First-principles data

We ran r2SCAN on zinc-blende CdTe (F-43m) (on the r2SCAN+D4 structure) (remark: of the electrons alone, at long wavelengths) and found that its refractive index is 2.74 and its birefringence is 0.000. Experiment gives it a refractive index of 2.7 (zincblende, 298 K).

We ran r²SCAN with independent particles and HSE06's gap, at long wavelengths on Y3Ga5O12 (Ia-3d) (on the r2SCAN structure) and found that its refractive index is 1.89 and its birefringence is 0.000. Experiment gives it a refractive index of 1.93 (single crystal, at 633 nm).

When orthorhombic SrPbO$_3$ (Pnma) is calculated with rev-vdW-DF2, the formation energy is -1.88 eV/atom. Experiment gives it a formation enthalpy of -949.4 kJ/mol, or -1.968 eV/atom (powder, 298.15 K, isoperibol solution calorimetry in 6M HCl).

We ran SCAN on Mg$_2$Pb (Fm$\bar{3}$m) and found that its lattice constant a is 6.819 Å. Measurements on it find a = 6.82 Å (fluorite type (C1)).

We ran LDA on rutile MgF$_2$ (P4$_2$/mnm) and found that its isotropic shear modulus is 53.4 GPa, its isotropic Young's modulus is 138 GPa, its isotropic Poisson's ratio is 0.294, its elastic constant C11 is 148 GPa, its elastic constant C12 is 106 GPa and its elastic constant C13 is 72.3 GPa. As measured, MgF2 (P42/mnm) has a shear modulus of 54.7 GPa (298 K, ultrasonic pulse superposition), a Young's modulus of 138.5 GPa (tetragonal), a Poisson's ratio of 0.269, a C11 of 137 GPa (tetragonal, single crystal, 298 K), a C12 of 88 GPa (single crystal) and a C13 of 61.5 GPa (tetragonal, single crystal, 298 K).

We ran LAK on shandite-type Co$_3$Sn$_2$S$_2$ and found that its net magnetic moment is 0.58 μB/atom. When Co3Sn2S2 (R-3m) is measured, the saturation moment per atom is 0.1412 μB (single crystal, 50 K, saturation magnetisation from M-H loop).

We ran r2SCAN on Ti$_2$Ag (I4/mmm) and found that its cohesive energy is 4.12 eV per atom.

When hemimorphite (Zn$_4$Si$_2$O$_7$(OH)$_2$·H$_2$O) is calculated with optB88-vdW, the lattice constant a is 8.472 Å, the lattice constant b is 10.793 Å and the lattice constant c is 5.128 Å. When Zn4Si2O7(OH)2·H2O (Imm2) is measured, a = 8.366, b = 10.714, c = 5.113 Å (70 K, diffraction, on the paper's own axes).

We ran PBE on orthorhombic perovskite TmFeO$_3$ and found that its static dielectric constant is 53.9.

We ran PBEsol with ACBN0's U's on zinc-blende GaSb (F$\bar{4}$3m) (on the r2SCAN+rVV10 structure) (remark: with no U on a p shell) and found that its calculated band gap is 0.00 eV. In experiments on it, the band gap is 0.67 eV (zincblende, 300 K).

When KAg$_2$SbS$_4$ (I$\bar{4}$2m) is calculated with HSE06, the volume is 26.2 Å³/atom. Measurements on it find a volume of 25.01 Å³/atom (diffraction).

We ran AM05 on AlVTe$_2$O$_8$ (P2$_1$/c) and found that its calculated band gap is 2.75 eV. As measured, it has a band gap of 2.9 eV (UV-vis diffuse reflectance).

We ran rev-vdW-DF2 on DyCuGe (P6$_3$mc) and found that its formation energy is -0.72 eV/atom.

We ran r²SCAN+rVV10 on YAu2 (I4/mmm) and found that its volume is 20.5 Å³/atom.

We ran PBE on Th$_3$Si$_2$ (P4/mbm) and found that its lattice constant a is 7.842 Å and its lattice constant c is 4.160 Å. Experiment gives it a = 7.835, c = 4.154 Å (diffraction).

We ran SCAN on Ba2Cu3O4Cl2 (I4/mmm) and found that its net magnetic moment is 0.09 μB/atom.